First-principles data

According to BEEF-vdW, HgP2Sr2 (Cmc21) has a VRH shear modulus G of 24.44 GPa, an isotropic Young's modulus in the Voigt–Reuss–Hill (VRH) scheme of 61.27 GPa and a polycrystalline Poisson's ratio ν (Hill average) of 0.254.

At the r2SCAN+rVV10 level, a (110)-oriented surface of Cu4Ni4Rh (I4/mmm) (film thickness 10.7 Å) shows an electron work function of 4.83 eV.

At the HSE level, a neutral Se vacancy in Sn4SeTe3 (Cmmm) (32-atom cell) shows a theoretical energy of the lowest unoccupied state relative to the highest occupied state of 0.105 eV.

At the PET-OMat-S (machine-learned potential) level, CrGaIrRu (F-43m) (remark: not the ground state; without LO-TO splitting) shows a highest phonon wavenumber at q = 0 (without LO–TO splitting) of 230 1/cm.

At the PBEsol+DMFT level, a two-dimensional crystal of MnNi2S6 (C2/m) (2 monolayers) shows a long-time d-shell moment in the paramagnet (maximum over sites) of 3.103 μB and a largest instantaneous d-shell magnetic moment of 3.349 μB.

According to MS0, half-Heusler DyPtSb has a mean atomic volume of 23.3 A^3/atom.

At the SevenNet-0 (machine-learned potential) level, Fe substituting for Cu (site 2 of 3) in SrCa2Cu9 (C2/m) (1 in 27) shows a substitution energy E_sub of 1.17 eV.

According to HSE, neutral O in an interstitial position in Bi3Pd12Zr (P4/mmm) (32-atom supercell, referenced to the pure elements) (remark: doubtful: it includes the strain energy of another functional's geometry) has a defect formation energy of -0.83 eV.

At the LDA level, a neutral Sn vacancy in ZrSnTe4 (Imma) (24-atom cell) shows a DOS near E_F (about ±0.4 eV) of 0.631 states/eV per atom.

At the GGA-PBEsol level, LiAg2Cl3 (I4/mmm) shows a lattice parameter a of 3.800 Å, a unit-cell edge length c of 16.12 Å, a ρ_calc of 4.694 g cm⁻³, a mean nearest-neighbor separation of 2.650 Å and an average distance d_avg from Li to the 6 nearest atoms of 2.662 Å.

According to HSE, a (100)-oriented surface of CoRhTaZn (I-4m2) (film thickness 4.0 Å) has an electron work function of 4.75 eV.

According to HSE, the (010) surface of Ca2CuGe2 (C2/m) (6.5 Å film) has a theoretical E_gap of 0.00 eV.

According to r2SCAN-L, a neutral Ir antisite on the Ti site in Ir2TaTi (P4/mmm) (32-atom supercell, referenced to the pure elements) (remark: doubtful: it includes the strain energy of another functional's geometry) has a defect formation energy of 0.49 eV.

According to HSE12, a (11-20)-oriented surface of Cu2Ga2ScY (P-3m1) (film thickness 4.2 Å) has an electron work function of 3.79 eV.

According to WC, the neutral Pd vacancy in AsCuOPd (P4/nmm) (32-atom simulation cell) has a DOS near E_F (about ±0.4 eV) of 0.429 states/eV per atom.

At the GGA-PBEsol level, BaFS (C2/m) shows a theoretical E_g (direct) of 2.386 eV. In the lab, it shows a band gap of 2.7 eV (optical reflectance).